Q: What does MEAM (force field) give for PtCu$_6$ (C2/m)?
A: The bulk elastic modulus is 154 GPa.

Task: estimate the GFN1-xTB (tight binding) result for Sn$_3$Ge$_4$Si$_2$C (Cm).
Answer: bulk elastic modulus 74 GPa

Q: What does PET-MAD-S 1.6 (machine-learned potential) give for IrAuIn$_4$ (R-3m)?
A: The bulk elastic modulus is 86 GPa.

Task: estimate the SevenNet-l3i5 (machine-learned potential) result for Zn$_4$Hf$_3$ZrO$_{12}$ (R3).
Answer: bulk elastic modulus 145 GPa

Q: What does DFT (r2SCAN) give for rock-salt MgSe (Fm-3m)?
A: The bulk elastic modulus is 67 GPa.
In the lab, it shows a bulk modulus of 62.8 GPa (powder, energy-dispersive X-ray diffraction under pressure).

Task: estimate the PET-OMat-S (machine-learned potential) result for TiCrC$_2$ (R-3m).
Answer: bulk elastic modulus 232 GPa

Q: What does DFT-LDA give for ordered Ga$_{0.25}$Al$_{0.75}$Sb (Pm)?
A: The bulk elastic modulus is 56 GPa.

Q: What does DFT (r2SCAN) give for ordered CsI$_{0.5}$Br$_{0.5}$ (P4/mmm)?
A: The bulk elastic modulus is 10 GPa.